Calculated properties

Formula	Case	Theory	Volume per atom [A^3/atom]	experiment
B2 AlNi	uniaxial strain ∥ [110]: -2%	DFT (r2SCAN)	11.6	unstrained AlNi (Pm-3m): volume 11.96 Å³/atom (diffraction)